Calculated properties

r2SCAN+U predicts that LiSr8Cu3(AsO4)7(ClO4) [P1] has a ρ of 4.05 g/cc.

r2SCAN predicts that BaPtSb(10-12) surface [P-6m2] has a surface energy of 0.8 J/m².

r2SCAN+rVV10 gives SrBiGe(OH)Se3 [C2/m] a net magnetic moment μ of 0.0 Bohr magnetons per atom.

r2SCAN gives CaSiO3 [Cmcm] a cell volume per atom of 13 Å³/atom. Experiment gives CaSiO3 (P-1) a volume of 13.26 Å³/atom (diffraction).

r2SCAN+rVV10 gives LiMoSe2 [P-1] an enthalpy of formation of -0.9 eV per atom.

HSE06 gives Cd2ScTaO6 [P21/c] a theoretical bandgap of 4.2 eV.

r2SCAN+rVV10 gives the (100) surface of Li4ZnGa2SnO8 [P43212] a surface energy of 1.1 J/m².

r2SCAN predicts that cubic BaZrO3 has a degree of elongation of the equilibrium particle shape of 1, a flatness of the crystal's equilibrium form of 1, a largest {hkl} Wulff area fraction of 48 %, a ⟨γ⟩_Wulff of 1.28 J/m², a 5 nm particle formation energy of -3.445 eV per atom and a sphericity of the equilibrium crystal shape of 0.95.